formula & symmetry & case & functional & remark & result & experiment \\
\hline
FePb2C6P6 & P-3 & - & HSE06 hybrid DFT & - & calculated direct gap E$_{g}$,dir 1.792 eV & - \\
ZrGa & Cmcm & with the lattice vectors of ZrSi & TM & - & density of states within about 0.2 eV of the Fermi energy 0.574 states/eV per atom; mean Fermi speed 4.291 10⁵ m/s & - \\
RuCo$_{4}$Cu$_{3}$ & Pmmm & - & MACE-MPA-0 (machine-learned potential) & - & wavenumber of the lowest-lying optical phonon at the Brillouin zone centre (negative if imaginary) 110.2 1/cm & - \\
Zr$_{3}$In$_{2}$S$_{6}$ & C2/m & -0.75% isotropic strain within the (010) plane & r2SCAN meta-GGA & - & first-shell S bond distance (max.) 2.603 Å; strain along the (010) plane normal 0.301 % & - \\
Pt3Fe4 & R3 & - & PET-OMat-S (machine-learned potential) & - & atomic volume 13.8 Å^3/atom & - \\
InGa$_{2}$Al$_{3}$N$_{6}$ & P3m1 & - & HSE06 hybrid DFT & - & calculated direct gap E$_{g}$,dir 2.589 eV & - \\
ditungsten carbide & P-31m & - & r2SCAN meta-GGA & - & density of states within about 0.2 eV of the Fermi energy 0.539 states/eV per atom & - \\
Mn$_{2}$AlIn & P4/mmm & - & SevenNet-0 (machine-learned potential) & - & wavenumber of the lowest-lying optical phonon at the Brillouin zone centre (negative if imaginary) 102.6 1/cm & - \\
γ-silicon nitride & - & +3% isotropic strain within the (111) plane & HSE06 hybrid DFT & - & calculated direct gap E$_{g}$,dir 3.995 eV; median optical excitation energy 11.59 eV; strain energy per atom 37.49 meV atom⁻¹; mean biaxial stress (tension positive) 23.33 GPa & unstrained Si3N4 (γ, spinel, Fd-3m): band gap 5.05 eV \\
Ga$_{2}$Bi$_{2}$Se$_{5}$ & P-3m1 & - & TASK & - & density of states within about 0.2 eV of the Fermi energy 0.139 states/eV per atom & - \\
SrFe$_{2}$Ga$_{5}$ & Immm & - & HSE12s & - & calculated E$_{g}$ 0.00 eV & - \\
PbCd$_{4}$Se$_{5}$ & Imm2 & -4.5% uniaxial strain parallel to [001] & HSE06 hybrid DFT & - & cell parameter a 4.440 Å; unit cell dimension b 23.18 Å; c-axis lattice parameter 5.959 Å; density ρ 5.695 g/cc; mean distance to the closest neighbouring atom 2.683 Å; min. Se–1NN distance 2.649 Å & - \\
zirconium disulfide & - & 2D slab & r2SCAN meta-GGA & - & IP 6.80 eV & - \\
La$_{2}$YScO$_{6}$ & P2$_{1}$/c & +1.6% isotropic strain within the (001) plane & HSE06 hybrid DFT & - & calculated direct gap E$_{g}$,dir 6.014 eV; strain energy per atom 5.960 meV atom⁻¹; mean biaxial stress (tension positive) 4.281 GPa & - \\
AlB$_{4}$NP$_{4}$ & R3m & under 20 GPa & DFT-LDA & - & density of states within about 0.2 eV of the Fermi energy 0.257 states/eV per atom & - \\
YCuS2 & Pnma & - & r2SCAN meta-GGA & - & atomic volume 20.7 Å^3/atom & volume 21.06 Å³/atom (diffraction) \\
MgCdZn2S4 & R3m & - & LAK & - & direction-averaged hole mass m$_{h}$ (harmonic mean) 0.647 m0 & - \\
diphosphorus trisulfide & P2$_{1}$/m & - & SOGGA11 & - & calculated E$_{g}$ 0.00 eV & - \\
Mg8TiSi3O16 & Pm & - & HSE06 hybrid DFT & - & calculated direct gap E$_{g}$,dir 6.467 eV & - \\
silver thioarsenate & I-42m & - & r2SCANh & - & calculated E$_{g}$ 1.41 eV & - \\
V3Zn & Pm-3m & spins alternating (111) planes & optB88-vdW & doubtful: it includes the strain energy of another functional's geometry & total energy referenced to the ferromagnetically initialised calculation 1.22 meV per V atom & - \\
anosovite-type tantalum(V) nitride & - & - & r2SCAN meta-GGA & - & cell parameter a 3.880 Å; unit cell dimension b 10.28 Å; c-axis lattice parameter 10.31 Å; density ρ 9.902 g/cc; mean distance to the closest neighbouring atom 1.998 Å; min. N–1NN distance 1.951 Å & a = 3.893, b = 10.264, c = 10.264 Å (diffraction, on the paper's own axes), density 9.85 g/cm³ \\
MgPb$_{3}$TeSe$_{3}$ & P1 & with the lattice vectors of MgCd$_{3}$TeSe$_{3}$ & PBE0 & doubtful: the step to a band edge, which was taken from another method's bands, may not hold here & calculated E$_{g}$ 1.01 eV & - \\
V$_{8}$CrFe$_{3}$ & C2/m & - & OFR2 & - & density of states within about 0.4 eV of the Fermi energy 0.956 states/eV per atom; DOS spin polarization near E$_{F}$ 19.83 %; largest local magnetic moment (spin contribution) 1.340 Bohr magnetons & - \\